DFT results

At the DFT-LDA level, TiNbNi2Zn2 (space group P-3m1) (pressurized to 20 GPa) shows a theoretical bandgap energy of 0.00 eV.
At the vdW-DF3-opt1 level, BaSrAs2 (space group P-6m2) shows a K0 of 40 GPa.
At the r2SCAN meta-GGA level, Y3CdAl3Ge2 (space group P-62m) shows an E_form of -0.61 eV atom⁻¹.
At the rev-vdW-DF2 level, TaSe2 (space group R-3m) shows a density of states within about 0.2 eV of the Fermi energy of 0.561 states/eV per atom and a mean Fermi speed of 4.809 10⁵ m/s.
At the r2SCAN meta-GGA level, Ti3TaGe2 (space group P-3m1) shows a theoretical density of 8.221 g/cm^3, an average nearest-neighbour interatomic distance of 2.642 Å, a lattice parameter a of 4.496 Å, a lattice parameter c of 5.420 Å and an average Ge-site bond length (11 nearest neighbors) of 2.802 Å.
At the r2SCAN meta-GGA level, ZnHgTe2 (space group P-4m2) (remark: without LO-TO splitting) shows a maximum zone-center phonon frequency (no LO-TO splitting) of 166 cm^-1.
At the mTASK level, Rb2HfBr4I2 (space group C2/m) (remark: doubtful) shows a directional harmonic mean hole mass ⟨1/mh*⟩⁻¹ of 3.390 m_e.
At the AM05 level, Mg2CdZnO4 (space group I-42m) shows an elastic stiffness c13 of 110.0 GPa, an elastic stiffness c33 of 130.2 GPa, an elastic stiffness c44 of 62.95 GPa, a Hill-averaged Poisson ratio of 0.364, a polycrystalline longitudinal elastic wave velocity vl of 6.047 km/s and a transverse elastic wave velocity in the polycrystal of 2.795 km/s.
According to RPA@PBEsol, WCo5 (space group P-62m) (remark: doubtful: it includes the strain energy of another functional's geometry) has an E_form of 0.11 eV atom⁻¹.
According to PET-OMat-S (machine-learned potential), CuIn4AlS8 (space group P-42m) has a polycrystalline shear modulus in the Voigt-Reuss-Hill approximation of 19.47 GPa, a VRH-averaged elastic modulus E of 49.05 GPa, an elastic stiffness c11 of 52.18 GPa, an elastic stiffness c12 of 28.73 GPa, an elastic stiffness c13 of 25.19 GPa and an elastic stiffness c33 of 45.35 GPa.
At the r2SCAN meta-GGA level, BaBiSe3 (space group C2/m) shows an average volume per atom of 34.8 A^3/atom. Experimentally, BaBiSe3 (P212121) has a volume of 30.14 Å³/atom (diffraction).
At the SevenNet-0 (machine-learned potential) level, La5YIn2N2 (space group I4/mmm) shows an average volume per atom of 26.4 A^3/atom.